DFT results

NbWS4 (No. 187)
functional: DFT (r2SCAN)
crystallographic density D_x: 5.67 g cm⁻³
energy above the convex hull of competing phases: 21 meV per atom
atomisation energy per atom: 5.41 eV atom⁻¹
total DOS at the Fermi energy: 0.15 per eV per atom

MoMn3AlAs4 (No. 156)
functional: r2SCAN+rVV10
remark: the magnetic order is undecided
site magnetic moment (max.): 4.24 μ_B
μ_0M: 0.78 T
spin polarization ratio at the Fermi energy (absolute value): 11 %
energetic preference for ferromagnetism over the lowest-lying alternative ordering: 0.0 meV per magnetic atom

Co3B7O13Br (Cc)
functional: DFT (r2SCAN)
total magnetic moment per atom: 0.4 μB per atom

Ba3MnAsF5 (P63mc)
functional: r2SCAN+U
energy lowering from the most stable collinear to a spiral spin structure: 4.0 meV per magnetic atom
turn angle per unit length of the magnetic spiral: 545 ° per nm
spin-spiral period length 2π/q: 7 Å
angle away from parallel or antiparallel alignment for the spiral's nearest rotating spins: 60 deg

B5C2 (P21/c)
functional: hybrid DFT (HSE06)
calculated E_g (direct): 3.67 eV

Fe2Ru3RhSn2 (No. 115), double counting: fixed, kelvin: 600
functional: PBEsol+DMFT at 600 K with a fixed double counting, paramagnetic
DMFT-calculated electronic gap of the paramagnet: 0.0 eV
max. long-lived local moment m_z (DMFT, PM phase): 2.90 μ_B
max. local √⟨m_z²⟩ (DMFT): 3.03 μ_B

InTaN (No. 156)
functional: DFT (r2SCAN)
ΔE_f: -0.6 eV atom⁻¹

ordered Sc0.75In0.25N (No. 194)
functional: DFT (r2SCAN)
crystallographic density D_x: 5.42 g cm⁻³
energy above the convex hull of competing phases: 134 meV per atom
atomisation energy per atom: 5.73 eV atom⁻¹

NiCoMoS4 (P-42m)
functional: r2SCAN+rVV10
total magnetic moment per atom: 0.4 μB per atom

CoF3 (No. 15)
functional: hybrid DFT (HSE06)
volume: 13 Å³ per atom
experiment: CoF3 (R-3c): volume 12.09 Å³/atom (diffraction)

Cu3Fe8GeO16 (No. 115)
functional: r2SCAN+U
volume: 11 Å³ per atom

TaVCrB2 (No. 87)
functional: DFT (r2SCAN)
bulk modulus K: 271 GPa